DFT results

Te2Se (P63mc) (-1.5% uniaxial deformation along [0001]) was studied in r2SCAN+rVV10, where its calculated band gap equals 0.5 eV. Within HSE06, GeTiO4 (C2) is found to have a calculated band gap of 5.8 eV. Within SCAN+rVV10, Sc2IrCoGa4 (Amm2) (+1% biaxial strain in the (001) plane) is found to have a calculated band gap of 0.0 eV. Within HSE06, W2Mo2Ni intermetallic (P1) (biaxially strained by +1.5% in the (001) plane) is found to have a calculated band gap of 0.0 eV. YZnAl intermetallic (P63/mmc) was studied in HSE06, where its calculated band gap equals 0.0 eV. Within GW (G0W0 from r2SCAN), LaSO (Cmce) (sheared by +3.6% between the [100] and [001] axes) is found to have a calculated band gap of 3.1 eV. In the lab, LaSO (Cmce) shows an optical gap of 2.56 eV (the onset of absorption within the sulphur pairs, at an unstated temperature, by diffuse reflectance, on a powder). Within AM05, KNaSrCaCl6 (R3) (lattice fixed to that of KNaSrCaBr6) is found to have a calculated band gap of 5.0 eV. Within GGA-PBEsol, the beryllium copper lead selenide BeCu2PbSe4 (Ama2) (sheared by +3% between the [010] and [001] axes) is found to have a calculated band gap of 0.0 eV. LaAgSeSO8 (P3m1) (biaxially strained by -1.2% in the (0001) plane) was studied in HSE06, where its calculated band gap equals 4.9 eV. Within GGA-PBEsol, the cerium zinc nitride Ce3ZnN (P4/mmm) is found to have a calculated band gap of 0.0 eV. Within LDA, ScHfCoNi intermetallic (F-43m) (sheared by +3.38% between the [001] and [110] axes) is found to have a calculated band gap of 0.0 eV. the tantalum titanium platinum selenide TaTiPtSe6 (Cm) was studied in r2SCAN+rVV10, where its calculated band gap equals 0.0 eV. Cd4Sn2S3Se3 (Cm) (lattice fixed to that of Pb4Sn2S3Se3) was studied in GW (G0W0 from PBEsol) (remark: doubtful: the cells may differ in a second way, such as a distortion that only some of them made, so their differences needn't come from the stated change), where its calculated band gap equals 0.9 eV. the indium gallium aluminum arsenide In3GaAl2As6 (C222) was studied in SCAN0, where its calculated band gap equals 1.9 eV. the hafnium platinum phosphide HfPt2P2 (P-3m1) was studied in HSE06, where its calculated band gap equals 0.0 eV. Within HSE06, Ti3PtAu2 (P4/mmm) (on the lattice of Sc3PtAu2) is found to have a calculated band gap of 0.0 eV. OsO2F4 (P61) (+1.5% biaxial strain in the (0001) plane) was studied in r2SCAN+D3(BJ), where its calculated band gap equals 2.4 eV. Within HISS, the lanthanum zirconium oxide La2Zr2O7 (Fd-3m) (biaxially strained by -1% in the (001) plane) is found to have a calculated band gap of 6.4 eV. Within WC, Sc4GaSeS2 (P2/m) is found to have a calculated band gap of 0.0 eV. Within r²SCAN, Bi2Ge3O9 (P63/m) (+0.5% biaxial strain in the (0001) plane) is found to have a calculated band gap of 3.6 eV. Within HSE06, Ti2Ni2SiGe (P21/m) (pressurized to 4 GPa) is found to have a calculated band gap of 0.0 eV. the copper indium tin selenide CuInSnSe4 (Imma) was studied in HSE06, where its calculated band gap equals 0.5 eV. Measurements on CuInSnSe4 (tetragonal) find a band gap of 0.71 eV. Within GGA-PBEsol, the manganese iron boride MnFe3B4 (Pmm2) is found to have a calculated band gap of 0.0 eV. Within GGA-PBEsol, Ag5PdAl (P1) (at 4 GPa) is found to have a calculated band gap of 0.0 eV.